DFT results

LDA gives awaruite (Ni₃Fe) (remark: doubtful: it includes the strain energy of another functional's geometry) a ΔE (vs. R3̄m phase) of -64.08 meV per atom.
PET-OMat-S (machine-learned potential) gives Zr₂CdP₂ (P4mm, no. 99) (at 10 GPa) a volume per atom of 22.0 Å^3/atom.
SCAN predicts that Pd₄GeSi₃ (R3, no. 146) has a density of electronic states g(E) within roughly 0.2 eV on either side of the Fermi level of 0.280 states/eV per atom.
PET-OMat-S (machine-learned potential) gives CaCdZnS₃ (P3m1, no. 156) (+1% biaxial strain in the (0001) plane) a volume per atom of 26.0 Å^3/atom.
EAM (force field) predicts that Fe₅Ni₃ (C222, no. 21) (remark: doubtful: it relaxed to a cell whose proportions differ from the given one's by over 8%; without LO-TO splitting) has an ω_max(Γ) of 460 cm⁻¹.
MS2 predicts that In₃GaTe₄ (I422, no. 97) has a calculated band gap of 0.00 eV.
MACE-MPA-0 (machine-learned potential) gives Mg₂ZnO₃ (P6₃mc, no. 186) a volume per atom of 12.2 Å^3/atom.
PBEsol gives BaSrHfTiO6 (Pmmm) a harmonic average of the effective mass of holes over crystal directions of 1.182 m₀.
HSE06@PBE predicts that a free-standing 2D crystal of gallium(II) selenide (GaSe) has a calculated min. direct gap of 3.106 eV.
PET-OMat-S+D3(BJ) (machine-learned potential) predicts that trigonal tellurium (-0.8% biaxial strain in the (0001) plane) (remark: without LO-TO splitting) has an ω_max(Γ) of 134 cm⁻¹. In the lab, unstrained Te (P3221) shows a highest zone-centre phonon of 141 cm⁻¹ (Raman at room temperature).
rSCAN predicts that Hf₂ZrTiO₈ (Pmm2, no. 25) has an average electron effective mass of 1.42 m₀.
PBE predicts that NaSnP (P63mc) (+2% biaxial strain in the (10-10) plane) (remark: doubtful) has a static dielectric constant ε0 of 16.9.
PBE predicts that MoNbN₂ (P6̄m2, no. 187) has an enthalpy of formation of -0.61 eV atom⁻¹.
LDA gives NaLiTaVO₆ (R3, no. 146) (+1.2% biaxial strain in the (11-20) plane) a harmonic average of the effective mass of holes over crystal directions of 2.611 m₀, a strain energy per atom of 2.003 meV per atom and an average in-plane stress (σxx + σyy)/2 (tensile > 0) of 2.880 GPa.
HSE06@PBE predicts that a free-standing 2D crystal of Pt₃TeSSe₄ has a calculated min. direct gap of 1.613 eV.
LDA predicts that CdI2-type hafnium diselenide (-1.5% biaxial strain in the (0001) plane, other dimensions held) (remark: without LO-TO splitting) has an ω_max(Γ) of 227 cm⁻¹.
rev-vdW-DF2 predicts that Sn₂Ge₂SSe₃ (Pm, no. 6) (+1.8% shear strain between [010] and [001]) (remark: doubtful) has an average electron effective mass of 0.22 m₀.
PBE predicts that L12 Pt3Fe (Pm-3m) (remark: not the ground state) has a density of electronic states g(E) within roughly 0.2 eV on either side of the Fermi level of 1.107 states/eV per atom, a mean magnitude of the group velocity on the Fermi surface of 3.171 10⁵ m/s, a spin polarization around the Fermi energy of -36.29 %, a Hill shear modulus of 80.77 GPa, a VRH Young's modulus of 216.5 GPa and a C11 of 305.0 GPa.
LDA (VWN) predicts that TiWSi₄ (F222, no. 22) has a density of electronic states g(E) within roughly 0.2 eV on either side of the Fermi level of 0.333 states/eV per atom.
LDA gives face-centered cubic gold a density of electronic states g(E) within roughly 0.2 eV on either side of the Fermi level of 0.285 states/eV per atom and a mean magnitude of the group velocity on the Fermi surface of 13.32 10⁵ m/s.
PBE predicts that ScHf₂TaO₈ (I4̄, no. 82) has a volume per atom of 11.2 Å^3/atom.
PBE predicts that AlGaN2 (P4/mmm) (+1% uniaxial strain along [110], other dimensions held) has a calculated band gap of 1.08 eV.
PET-MAD-S 1.6 (machine-learned potential) predicts that bridgmanite (magnesium metasilicate) (Pnma, no. 62) (+1.5% uniaxial strain along [100]) has a volume per atom of 8.2 Å^3/atom. Experimentally, unstrained MgSiO3 (Pnma) has a volume of 8.12 Å³/atom (diffraction).
PBE+D3(BJ) gives GaIn₃O₆ (Pm, no. 6) an average electron effective mass of 0.16 m₀.